orthorhombic TlCl₃ (thallium(III) chloride) (space group Pnnm, orthorhombic) by G0W0@r2SCAN -> theoretical band gap by G0W0 2.94 eV
orthorhombic zinc scandium selenide ZnSc₂Se₄ (space group Pnma, orthorhombic) by r²SCAN -> formation energy -1.61 eV/atom
tetragonal calcium nickel arsenide CaNiAs (space group I4₁md, tetragonal) by r2SCAN+rVV10 -> theoretical band gap 0.00 eV
triclinic palladium rhodium telluride Pd₃₀Rh₆Te₂₃(001) surface (space group P1, triclinic) by r²SCAN (remark: on the first side of (001), next to Pd) -> barrier to splitting gaseous H2S in r2SCAN 0.08 eV, barrier to splitting adsorbed H2S in r2SCAN 0.62 eV, transition-state energy for splitting H2S in r2SCAN 0.08 eV, energy of H2S's fragments side by side in r2SCAN -0.14 eV
orthorhombic Al₄CO₄ (aluminum tetraoxycarbide) (space group Cmc2₁, orthorhombic) by r2SCAN+rVV10 -> volume 12.3 Å³/atom; vs experiment: volume 12.46 Å³/atom (diffraction)
orthorhombic Ca₂SnO₄ (calcium orthostannate) (space group Pnma, orthorhombic) by r²SCAN -> volume 15.5 Å³/atom; vs experiment: Ca2SnO4 (Pbam): volume 13.02 Å³/atom (diffraction)
trigonal manganese chromium hafnium oxide MnCrHfO₇ (space group P-3, trigonal) by r²SCAN -> net magnetic moment 0.00 μB/atom
triclinic Sm₄Cd₂PdPtO₁₂ (space group P-1, triclinic) by HSEsol -> density 8.78 g/cm³, energy above competing phases 11 meV/atom
tetragonal calcium iron chromium oxide Ca₆FeCr₅O₂₄ (space group I-4m2, tetragonal) by r2SCAN+U -> density 3.19 g/cm³, energy above competing phases 37 meV/atom
rhombohedral ZnSn(BO₃)₂ (space group R-3, rhombohedral) by HSE06 -> theoretical band gap 5.13 eV
trigonal lithium zirconium nitride Li₂Zr₃N₄ (space group P3m1, trigonal) by r²SCAN -> formation energy -1.48 eV/atom
MoSiO5 (space group P4/n), (001) surface by r2SCAN+U+rVV10 -> ionization energy 8.60 eV
orthorhombic yttrium silicide Y₃Si₄(010) surface (space group Cmcm, orthorhombic) by r2SCAN+rVV10 -> work function 3.07 eV
orthorhombic intermetallic BaPd₂Sn(210) surface (space group Pnma, orthorhombic) by r²SCAN -> work function 3.43 eV
ThOs2P2 (space group C2/c), (22-1) surface by r²SCAN -> work function 4.20 eV
rhombohedral magnesium beryllium nitride MgBe₆N₄ (space group R-3m, rhombohedral) by r²SCAN -> net magnetic moment 0.00 μB/atom
Li3MgNbO5 (space group P-1), (-212) surface by r²SCAN -> ionization energy 6.90 eV
trigonal ordered WTe₁.₅Se₀.₅ (space group P3m1, trigonal) by r2SCAN+rVV10 -> theoretical band gap 0.83 eV
cubic intermetallic V₂TcFe(111) surface (space group Fm-3m, cubic) by r²SCAN -> surface energy 2.93 J/m2
monoclinic NbO₂ (niobium dioxide) (space group P2₁/c, monoclinic), (110) surface plane by r²SCAN -> ionization energy 4.36 eV
monoclinic Lu₆Sc₅SiO₁₇N(130) surface (space group Cm, monoclinic) by r²SCAN -> surface energy 1.19 J/m2
monoclinic rubidium yttrium telluride RbY₅Te₁₄ (space group C2/c, monoclinic) by HSE06 -> theoretical band gap 0.00 eV
monoclinic NaBa₄Lu₃H₆O₆ (space group P2₁/c, monoclinic) by HSEsol -> net magnetic moment 0.00 μB/atom
tetragonal Ba₁₂HfO₈(O₂)₆ (space group I4/mmm, tetragonal) by HSE06 -> theoretical least direct gap 3.37 eV, theoretical band gap with spin-orbit coupling 3.09 eV